Computed values

compound  symmetry  case  method  remark  result  experiment
Re2Sn2Se5Te3  #156  -  r2SCAN+rVV10  doubtful: the average over energy may be far from the value at the Fermi level itself, and can even change the other way  electronic density of states near the Fermi level (within about 0.4 eV) 0.514 states/eV per atom  -
Ba5AgZn4  P4/mmm  -  PET-MAD-S 1.6 (machine-learned potential)  -  bulk modulus B_0 26 GPa  -
WMoS6  #99  -  PET-OMAD-S (machine-learned potential)  without LO-TO splitting  maximum zone-center phonon frequency (no LO-TO splitting) 528 cm-1  -
Al8Cr  #139  -  PBEsol+SOC  -  electronic density of states near the Fermi level (within about 0.2 eV) 0.537 states/eV per atom; highest spin magnetic moment among all atomic sites 2.177 Bohr magnetons; maximum absolute m_orb over all atomic sites 0.007 Bohr magnetons  -
IrCoTa2Ge2  #26  +1.2% equibiaxial strain in (100)  MACE-MPA-0 (machine-learned potential)  -  E(ε) − E(0) 3.536 meV/atom; average of the two in-plane principal stresses (tension taken as positive) 3.049 GPa  -
AlGeTaO6  #102  uniaxial strain ∥ [001]: +1%  HSE06  -  computed smallest valence-to-conduction band gap at the same k-point 3.694 eV; E(ε) − E(0) 1.300 meV/atom; applied uniaxial stress (σ > 0 for tension) 4.314 GPa  -
Co8TiY3  #160  P = 5 GPa  r2SCAN  doubtful  atomic volume 14.1 A^3/atom  -
MgB4  #62  +3.6% equibiaxial strain in (001)  HSE06  -  computed smallest valence-to-conduction band gap at the same k-point 0.765 eV; orientationally averaged effective hole mass (harmonic average) 0.173 m_0; E(ε) − E(0) 21.59 meV/atom; average of the two in-plane principal stresses (tension taken as positive) 10.63 GPa  -
wurtzite CdSe  -  uniaxial strain ∥ [1-100]: +1.2%  MACE-MPA-0+D3(BJ) (machine-learned potential)  -  E(ε) − E(0) 0.425 meV/atom; applied uniaxial stress (σ > 0 for tension) 0.398 GPa  -
AuIn2  Fm-3m  +1.8% shear strain between [001] and [110]  HSE06  -  computed VBM–CBM gap 0.00 eV  unstrained AuIn2 (Fm-3m): band gap 0 eV (a metal, no gap)
Ni2UB2C  #139  -  MACE-MPA-0 (machine-learned potential)  -  heat of formation -0.41 eV atom⁻¹  -
C49 TiSi2  Cmcm  -  PBEsol+DMFT  -  maximum long-time d-shell magnetic moment in the paramagnetic phase 0.000 Bohr magnetons; maximum instantaneous local moment of a d shell 1.633 Bohr magnetons; mass enhancement m*/m 1.100  -
MgNb2C  R3m  -  PBEsol  -  lowest zone-center optical phonon frequency (negative if imaginary) 133.7 cm-1  -
CuIr3Ti2Si4  #115  in the Zr2Ir3CuSi4 lattice  OFR2  -  computed VBM–CBM gap 0.00 eV  -
GaB3N2P2  -  two-dimensional (2D) nanosheet, in-plane uniaxial ε = +2%, ⊥ shortest lattice translation  HSE06  doubtful  E_vac − E_VBM 5.74 eV  -
Hg4CdSe2Te3  #12  P = 6 GPa  r2SCAN  -  longest Cd bond length in the first coordination shell 2.856 angstrom; volumetric strain -8.926 %  -
BaGe  #2  -  r2SCAN  -  electronic density of states near the Fermi level (within about 0.2 eV) 0.462 states/eV per atom; modulus of rigidity (Hill average) 12.67 GPa; aggregate Young's modulus Y (VRH) 33.35 GPa; Poisson's ratio (Voigt–Reuss–Hill average) 0.316; speed of sound (longitudinal, polycrystalline) 2.904 km s⁻¹; transverse wave speed c_T in a polycrystalline solid 1.506 km s⁻¹  -
Ga3Al5PAs7  Pm  +0.8% uniaxial strain along [001]  r2SCAN  -  CBM effective mass 0.16 m_0  -
Co6Ti2B  #225  -  MACE-MPA-0 (machine-learned potential)  -  heat of formation -0.34 eV atom⁻¹  -
GaTi8C4  #87  -  PET-OMAD-S (machine-learned potential)  -  lowest zone-center optical phonon frequency (negative if imaginary) 22.33 cm-1  -
ReSnS2Se2  #12  -  HSE06  doubtful: it includes the strain energy of another functional's geometry  heat of formation -0.29 eV atom⁻¹  -
Al4NiPt2Co  #65  -  PBEsol  -  heat of formation -0.77 eV atom⁻¹  -
InZnAgPd  #216  -  r2SCAN  -  bulk modulus B_0 119 GPa  -
Ti2BiNaO6  #12  -  HSE06  -  computed VBM–CBM gap 4.11 eV  Bi0.5Na0.5TiO3 (rhombohedral perovskite, R3c): band gap 3.3 eV